DFT results

| formula | symmetry | system | theory | remark | result | measured |
|---|---|---|---|---|---|---|
| MgCd4S2Se3 | Imm2 | -1.5% biaxial strain in the (001) plane | HSE06 | - | calculated electronic band gap 1.94 eV | - |
| tetragonal V₈Ir | I4/mmm | - | TM | - | near-Fermi-level density of states (DOS, window half-width ≈ 0.2 eV) 1.115 states/eV per atom | - |
| L12 Pt3In | Pm-3m | +2.25% uniaxial strain along [111], other dimensions held | HSE06 | - | calculated electronic band gap 0.00 eV | unstrained Pt3In (Cu3Au type, Pm-3m): band gap = 0 eV (a metal, no gap) |
| cubic YZrLi₂ | Fm3̄m | - | HISS | - | incompressibility 44 GPa | - |
| rhombohedral CaCu₂Sn | R3̄m | - | PET-MAD-S 1.6 (machine-learned potential) | without LO-TO splitting | highest phonon wavenumber at q = 0 (without LO–TO splitting) 210 cm⁻¹ | - |
| rhombohedral V₂AlC | R3̄m | - | PET-OMAD-S (machine-learned potential) | - | C44 52.68 GPa; Poisson's ratio (Voigt–Reuss–Hill average) 0.301; speed of sound (longitudinal, polycrystalline) 7.249 km/s; vt (polycrystal) 3.867 km/s; θD from elastic constants 565.0 K | V2AlC (211 MAX phase, P63/mmc): Poisson's ratio = 0.2, transverse speed of sound = 4913 m/s; V2AlC (P63/mmc): longitudinal speed of sound = 7.989 km/s (polycrystal, ultrasonic speeds of sound), Debye temperature = 696 K (polycrystal, from elastic constants, ultrasonic speeds of sound) |
| tetragonal TiGeO₄ | I4̄m2 | biaxially strained by -3.6% in the (110) plane | HISS | - | calculated smallest direct gap 5.103 eV; strain energy 27.82 meV atom⁻¹; average in-plane stress (tensile positive) -11.79 GPa | - |
| orthorhombic Pd₃Au | Cmmm | - | r²SCAN+SOC | - | near-Fermi-level density of states (DOS, window half-width ≈ 0.2 eV) 1.378 states/eV per atom | - |
| Ga5N3P2 | R3m | - | PBEsol | - | formation energy per atom -0.27 eV per atom | - |
| monoclinic CsKAg₂ZrS₄ | P2 | biaxially strained by +2.4% in the (010) plane | r²SCAN | - | calculated electronic band gap 2.26 eV | - |
| orthorhombic GaAl₃N₂Sb₂ | Cmm2 | - | PBEsol | - | mean atomic volume 18.6 Å3/atom | - |
| Ir4NiPd3Si4 | I-42m | - | r²SCAN | - | mean atomic volume 13.8 Å3/atom | - |
| cubic RhPdCuAl | F4̄3m | - | PBEsol | - | near-Fermi-level density of states (DOS, window half-width ≈ 0.2 eV) 0.281 states/eV per atom; mean magnitude of the group velocity on the Fermi surface 6.220 10⁵ m/s; shear modulus (VRH average) 81.57 GPa; isotropic Young's modulus in the Voigt–Reuss–Hill (VRH) scheme 215.4 GPa; C11 266.9 GPa; C12 166.6 GPa | - |
| monoclinic W₄S₇Se | Cm | - | rVV10 | - | lowest optical-branch frequency at the BZ center (negative for an imaginary mode) 23.36 cm⁻¹ | - |
| orthorhombic Ga₂NSb | Pmc2₁ | ε_[100] = +1.2%, uniaxial | optPBE-vdW | - | mean atomic volume 19.8 Å3/atom | - |
| tetragonal Ga₂SiTe | I4̄2d | ε_[001] = -1%, uniaxial | HSE06 | - | calculated smallest direct gap 1.538 eV | - |